Computed values

NiPtGeSi (Pm) by DFT (PBEsol) -> DOS near E_F (about ±0.4 eV) 0.330 states/eV per atom
CSi7 (Amm2), neutral vacant Si site (site 2 of 5), 32-atom cell by DFT (LDA) -> DOS near E_F (about ±0.4 eV) 0.173 states/eV per atom
ZrSnS4 (P2/m) by optB88-vdW (remark: without LO-TO splitting) -> ω_max(Γ) 317 cm^-1
Sc4Al3GaO12 (R3) by DFT (PBE) (remark: doubtful: it includes the strain energy of another functional's geometry) -> ΔH_f -3.17 eV atom⁻¹
WMoSe4 (Pmma), 2D form, 4 layers by DFT (LDA) -> calculated energy band gap 0.84 eV [measured: Mo0.5W0.5Se2 (monolayer, P63/mmc): optical gap 1.57 eV (monolayer, 300 K, photoluminescence)]
(0001) Sr3CrN3 surface (P63/m), 10.5 Å film by DFT (r2SCAN) (remark: doubtful: it includes the strain energy of another functional's geometry) -> E_surf 0.73 J/m^2
(001) rock-salt ScN surface (Fm-3m), 13.6 Å film by DFT (PBE) -> E_surf 1.17 J/m^2
(100) tetragonal HfO2 surface, 5.3 Å film by rev-vdW-DF2 -> electron affinity 2.51 eV [measured: HfO2 (phase not stated): electron affinity 2.7 eV]
SbGaSe2Te (R3m), sheet, 2 layers by DFT (r2SCAN) (remark: doubtful) -> workfunction 4.13 eV
(110) SrCaPCl surface (P4/mmm), 6.1 Å film by rSCAN -> ionisation energy 3.80 eV
HfNi2Si2 (I4/mmm) by DFT (PBE) -> lattice constant a 3.753 Å, lattice parameter c 9.686 Å
TiGa3, (100) film, about 8 Å thick, with Si for the outermost Ga by DFT (PBEsol) -> avg. NN distance r_NN 2.596 Å, distance between the outermost atomic planes 5.840 Å, nearest-neighbour separation between a substitutional atom and the host film 2.565 Å